DFT results

Formula & Symmetry & Case & Functional & Remark & Result & experiment \\
\hline
ordered PbSe₀.₅Te₀.₅ & R-3m & biaxially strained by -0.5% in the (0001) plane & r²SCAN & - & total energy per atom referenced to zero strain 0.350 meV atom⁻¹; average of the two in-plane principal stresses (tension taken as positive) -0.346 GPa & - \\
Cu₂ScAlO₄ & P2/m & - & SevenNet-l3i5+D3(BJ) (machine-learned potential) & - & atomic volume 11 Å^3/atom & - \\
HfTaNbC₃ & P3m1 & - & MACE-MPA-0 (machine-learned potential) & - & elastic modulus C44 229.1 GPa; Poisson's ratio νH in the Hill approximation 0.240; isotropic aggregate VP 7.242 km/s; polycrystalline transverse sound velocity 4.238 km/s; Debye temperature from elastic constants 617.4 K & - \\
ZrTi₂O & Cmmm & +3.6% [001]/[100] shear strain & TPSS & - & electronic density of states near the Fermi level (within about 0.2 eV) 0.721 states/eV per atom & - \\
ordered AlP₀.₅As₀.₅ & R3m & [11-20] axis strained by +1.5%, remaining dimensions unchanged & SevenNet-l3i5+D3(BJ) (machine-learned potential) & - & lowest ω_opt(Γ) (< 0 if imaginary) 87.67 1/cm & - \\
NbWMo2S8 & P-6m2 & - & GFN1-xTB (tight binding) & doubtful: it relaxed to a cell whose proportions differ from the given one's by over 8% & incompressibility 56 GPa & - \\
Na5Cd2As3 & I4/mmm & - & GGA-PBEsol & - & enthalpy of formation -0.3 eV per atom & - \\
Li2TaNbO6 & R3 & R3 order with 54% unlike pairs & MACE-MPA-0 (machine-learned potential) & - & total energy minus that of the R3 configuration in which 100% of pairs are unlike 67.64 meV atom⁻¹ & - \\
chalcopyrite copper gallium diselenide & - & biaxially strained by +1.5% in the (001) plane & GGA-PBE & - & strain perpendicular to the (001) plane -1.700 % & - \\
AlB2-type erbium disilicide & - & biaxially strained by -3% in the (0001) plane & CHGNet 0.3.0 (machine-learned potential) & - & atomic volume 18 Å^3/atom & - \\
PbGe₃Se₄ & Pm & biaxially strained by +3% in the (001) plane & GLLB-SC & - & directional harmonic mean hole mass ⟨1/mh*⟩⁻¹ 0.867 m_0 & - \\
TaPV2O10 & Pm & - & GGA-PBE & - & ρ_calc 4.150 g cm⁻³; mean NN distance 1.687 angstrom; cell parameter a 4.617 angstrom; length of lattice vector b 3.668 angstrom; lattice parameter c 11.20 angstrom; conventional unit-cell parameter β 92.35 ° & - \\
Cu₂ZnHfS₄ & I-4 & under uniaxial strain of +2% in the [110] direction & GGA-PBE & doubtful & directional harmonic mean hole mass ⟨1/mh*⟩⁻¹ 0.779 m_0 & - \\
GeSc₂Te₄ & Cccm & - & GGA-PBEsol & - & configurational energy (I-4m2 ordering taken as zero) 12.90 meV atom⁻¹ & - \\
ordered GaSe₀.₅S₀.₅ & P6₃mc & - & BLYP+D3(BJ) & - & directional harmonic mean hole mass ⟨1/mh*⟩⁻¹ 0.226 m_0 & - \\
PtPdF₈ & C2 & under uniaxial strain of -1% in the [100] direction & GGA-PBE & doubtful: the k-points may have missed a band edge, or a crossing of bands & average electron effective mass 3.78 m_0 & - \\
wolframite-type nickel tungstate & - & - & BLYP & not the ground state & net spin moment 0.3 μ_B/atom & - \\
strontium titanate & R3m & - & MACE-MPA-0 (machine-learned potential) & - & atomic volume 12 Å^3/atom & SrTiO3 (Pm-3m): volume = 11.91 Å³/atom (diffraction) \\
CdPbSe2 & P4mm & at 1 GPa & r2SCAN+rVV10 & - & computed E_gap 0.0 eV & - \\
rubidium pertechnetate & I4₁/a & external pressure of 3 GPa & GGA-PBEsol & - & computed E_gap 3.5 eV & - \\
NbCo₂Cu & P3m1 & - & GGA-PBEsol & - & atomic volume 13 Å^3/atom & - \\
Mn₃AsO₇ & R3m & - & r²SCAN & - & maximum spin magnetic moment on a single atom 3.830 μ_B & - \\
AlPO4 & P63mc & - & r²SCAN & - & computed E_gap 6.0 eV & AlPO4 (phase not stated): optical gap = 8.1 eV \\
In₃ScO₆ & R3 & - & SevenNet-0 (machine-learned potential) & - & atomic volume 13 Å^3/atom & - \\
HfSnS₂Se₂ & P3m1 & biaxially strained by -1% in the (0001) plane & rev-vdW-DF2 & - & cell parameter a 3.677 angstrom; lattice parameter c 12.20 angstrom; ρ_calc 6.036 g cm⁻³; mean NN distance 2.626 angstrom; min. Se–1NN distance 2.659 angstrom; distance from Se to its farthest first-shell neighbor 2.663 angstrom & - \\
Er2YMn2Ge2 & Pbcm & - & GGA-PBE & - & enthalpy of formation -0.4 eV per atom & - \\
WTiO₄ & Cmmm & - & LAK & doubtful: it includes the strain energy of another functional's geometry & enthalpy of formation -2.7 eV per atom & - \\
rock-salt CsBr & Fm-3m & - & GGA-PBEsol & - & average electron effective mass 0.37 m_0 & - \\
Sr2BiNbO6 & P4/mmm & - & MACE-MPA-0 (machine-learned potential) & - & atomic volume 16 Å^3/atom & - \\
Zn2SnSiO6 & R3 & - & rigid-ion Morse (force field) & - & elastic modulus C44 88.92 GPa & - \\
LaMnSi₂O₇ & Cmme & - & r²SCAN & - & computed lowest unoccupied minus highest occupied band energy on the Brillouin-zone sampling grid (can exceed the band gap, 0 if smaller than 0.1 eV) 1.92 eV & - \\
germanium phosphide & - & 2D slab, biaxial in-plane strain ε = -1.2% & GLLB-SC & - & computed E_gap 2.5 eV & - \\